Computed values

[MACE-MPA-0 (machine-learned potential)] MoCoAl10 (R-3) (remark: without LO-TO splitting): ω_max(Γ) = 331 cm⁻¹
[r²SCAN] La4N3F3 (P2/m): atomic volume = 17.7 A^3/atom
[PBE0] cubic SrF2, under biaxial strain of -2.25% in the (001) plane, other dimensions fixed: calculated lowest direct band-gap energy E_dir = 10.13 eV
[PBE] Hf4Mo2BN (P-3m1), under 8 GPa pressure: ΔV/V = -4.243 %
[MEAM (force field)] MnCoNi6 (P4/mmm): atomic volume = 11.1 A^3/atom
[SevenNet-l3i5+D3(BJ) (machine-learned potential)] Na2BiNbO6 (R3): isotropic shear modulus μ (Hill approximation) = 54.68 GPa, Young's modulus (Voigt–Reuss–Hill average) = 143.2 GPa, C11 = 219.5 GPa, C12 = 84.02 GPa, C13 = 91.56 GPa, C33 = 162.7 GPa
[revPBE] L10 PdFe, without spin polarization (remark: doubtful: it includes the strain energy of another functional's geometry): ΔE relative to the FM-initialized calculation = 1119 meV per Fe atom
[PBEsol] Sc2GaAlN4 (P3m1): atomic volume = 12.5 A^3/atom
[r²SCAN] BaSrTiPbO6 (Pmm2), +1.6% biaxial strain in the (001) plane: d_max from Ba to its first coordination shell = 3.066 Å, εzz (z normal to the (001) plane) = -1.438 %
[rev-vdW-DF2] InBN2 (R32), under 8 GPa pressure: DOS near EF (about ±0.4 eV) = 0.120 states/eV per atom
[PW91] Fe13Mn3 (P4/mmm) (remark: doubtful: it includes the strain energy of another functional's geometry): heat of formation = 0.05 eV per atom
[PBEsol] ScGaN2 (P4/mmm), +3% biaxial strain in the (001) plane: atomic volume = 10.9 A^3/atom
[revPBE] Mo2V2S7Se (Pm) (remark: doubtful: it includes the strain energy of another functional's geometry): heat of formation = -0.73 eV per atom
[PW91] cubic Laves phase SrIr2, +1% isotropic strain within the (001) plane: DOS near EF (about ±0.2 eV) = 1.115 states/eV per atom, strain energy = 2.193 meV/atom, half-trace of the in-plane stress tensor (compression negative) = 1.713 GPa
[HSE03] 3C-SiC: calculated energy band gap = 2.05 eV [measured: band gap 2.3 eV]
[PBEsol] NbAs (I41md), +3.6% uniaxial strain along [001]: atomic volume = 17.4 A^3/atom [measured: unstrained NbAs (I41md): volume 17.39 Å³/atom (diffraction)]